Calculated properties

Within r2SCAN, PbSn$_{4}$Te$_{5}$ (I4/mmm, no. 139) is found to have a formation energy per atom of -0.31 eV per atom.
Within PBE, Zr2Nb2WC5 (R-3m) is found to have a computed VBM–CBM gap of 0.00 eV.
manganese telluride (MnTe) (Fm$\bar{3}$m, no. 225) (at 3 GPa) was studied in LDA, where its atomic volume equals 19.7 Å³ per atom. In the lab, MnTe (P63/mmc) at ambient pressure shows a volume of 25.70 Å³/atom (300 K, diffraction).
Within PBE+D3, SbB$_{5}$N$_{6}$ (Amm2, no. 38) (in the AlB$_{5}$N$_{6}$ lattice) is found to have a density of states N(E) averaged over approximately E$_{F}$ ± 0.4 eV of 0.270 states/eV per atom.
Cd$_{2}$SSe (P3m1, no. 156) (P3m1-type order, 17% pairs of dissimilar atoms) was studied in RPBE, where its formation energy per atom equals -0.65 eV per atom.
ScSi$_{2}$NbO$_{8}$ (I$\bar{4}$m2, no. 119) (biaxial ε$_{∥}$ = +3.6%, (001) plane) was studied in PBEsol (remark: doubtful), where its effective mass of electrons equals 2.26 m₀.
Within PBEsol0, ScBi$_{2}$FeO$_{6}$ (R3, no. 146) (remark: not the ground state) is found to have a max. atomic spin moment m$_{s}$ of 3.975 μ_B.
Within PBE, Ca$_{2}$ScVO$_{6}$ (I4/m, no. 87) (biaxial ε$_{∥}$ = -1%, (001) plane) is found to have an ε$_{⊥}$ (normal to the (001) plane) of 0.675 %.
TiO2 (P42/mnm) (on the lattice of SnO2) was studied in PBE, where its bulk modulus equals 61 GPa. In experiments on TiO2 (rutile, P42/mnm), the bulk modulus is 222 GPa (K' fixed at 4, high-pressure X-ray diffraction).
Pb$_{2}$HfTiO$_{6}$ (Fm$\bar{3}$m, no. 225) (+1.2% axial strain in the [110] direction) was studied in PBEsol, where its atomic volume equals 13.1 Å³ per atom.
Ta$_{4}$BC (P4/nbm, no. 125) was studied in PBEsol, where its density of states N(E) averaged over approximately E$_{F}$ ± 0.4 eV equals 0.430 states/eV per atom and its total-energy difference E − E(ordered I422) equals -5.890 meV per atom.
PtPd$_{3}$Ge$_{2}$Si$_{2}$ (Pm, no. 6) was studied in PET-MAD-S 1.6 (machine-learned potential), where its bulk modulus equals 141 GPa.
Within LDA, As$_{5}$P$_{3}$O$_{12}$ (P1, no. 1) is found to have an effective mass of electrons of 1.01 m₀.
indium bismuthide (InBi) (Immm, no. 71) was studied in PBEsol, where its density of states N(E) averaged over approximately E$_{F}$ ± 0.2 eV equals 0.441 states/eV per atom and its average Fermi velocity equals 11.54 10⁵ m/s.
2H-CuAlO2 (P63/mmc) was studied in PBEsol, where its lowest zone-centre optic mode frequency (negative when imaginary) equals 72.45 cm-1 and its average ε$_{∞}$ equals 5.652. When CuAlO2 (R-3m) is measured, the electronic permittivity is 3.6 (single crystal, along c, refractive index from interference fringes).
CoCu3Al4 (P3m1) was studied in PW91, where its density of states N(E) averaged over approximately E$_{F}$ ± 0.2 eV equals 0.527 states/eV per atom, its spin polarization around the Fermi energy equals -22.20 % and its max. atomic spin moment m$_{s}$ equals 0.986 μ_B.